GdCu9Sn4 (#140) was studied in PBE+U, where its lattice parameter a equals 8.662 Å and its c-axis length equals 12.43 Å.
Within PBE+D3(BJ), AlBNSb (#25) (under 3 GPa) is found to have a lattice parameter a of 2.823 Å, a b-axis length of 5.292 Å, a c-axis length of 7.900 Å, a density of 4.884 g/cm³, a mean nearest-neighbour (NN) spacing of 1.762 Å and a shortest bond length from B to its first coordination sphere of 1.336 Å.
Within PBEsol, ZrPtSi4 (Amm2) (at 3 GPa) is found to have a lattice parameter a of 4.115 Å, a b-axis length of 3.529 Å, a c-axis length of 12.31 Å, a density of 7.406 g/cm³, a mean nearest-neighbour (NN) spacing of 2.603 Å and a shortest bond length from Zr to its first coordination sphere of 2.758 Å.
Within PBEsol, D022 TaNi3 (#139) (under 6 GPa) is found to have a lattice parameter a of 3.565 Å, a c-axis length of 7.342 Å, a density of 12.71 g/cm³, a mean nearest-neighbour (NN) spacing of 2.521 Å and a Ta-site bond length averaged over the 12 nearest neighbours of 2.546 Å. Experiment gives TaNi3 (I4/mmm) at ambient pressure a = 3.627, c = 7.455 Å (diffraction).